{"compound": "CaZn2Si2", "space_group": "I4/mmm", "system": "(102) surface", "method": "r2SCAN+rVV10", "γ_surf [J m-2]": 1.00}
{"compound": "Sr3Ga2O6(11-20) slab", "space_group": "R3c", "method": "r2SCAN meta-GGA", "γ_surf [J m-2]": 1.54}
{"compound": "Sc5SnTe5", "space_group": "C2/m", "method": "r2SCAN+rVV10", "E_form [eV/atom]": -1.30}
{"compound": "CuAl2-type Fe2B", "method": "r2SCAN meta-GGA", "cell volume per atom [Å³/atom]": 9.2, "observed": "volume = 9.24 Å³/atom (diffraction)"}
{"compound": "Rh7Pt3", "space_group": "C2/m", "method": "r2SCAN meta-GGA", "cell volume per atom [Å³/atom]": 14.2}
{"compound": "Cu2BeSiTe4", "space_group": "I-4", "method": "r2SCAN+rVV10", "density [g/cm3]": 5.67, "energy relative to the most stable decomposition products [meV per atom]": 6, "E_coh [eV/atom]": 3.57}
{"compound": "Li3BiBr6", "space_group": "C2", "method": "r2SCAN meta-GGA", "E_form [eV/atom]": -1.37}
{"compound": "TaAs(001) slab", "space_group": "I41md", "method": "RPBE", "remark": "on the Ta side of (001), next to Ta", "final-state energy EFS for CO2 dissociation (adjacent fragments, RPBE) [eV]": -3.49}
{"compound": "Zn8Ga15ZrO32", "space_group": "R-3m", "method": "r2SCANh", "E_form [eV/atom]": -2.07}
{"compound": "Bi7Cu16SeO32", "space_group": "C2", "method": "r2SCAN+U", "remark": "the magnetic order is undecided", "net spin moment [μ_B/atom]": 0.05}
{"compound": "CaIn2Se4", "space_group": "Cccm", "method": "r2SCAN+rVV10", "ε_static (point-charge screening)": 13.7}
{"compound": "Ag5GeO4", "space_group": "P21/c", "method": "the study of doping limits (r2SCAN, against HSE06's band edges)", "n-type Fermi-level pinning position below the conduction band edge [eV]": 0.02}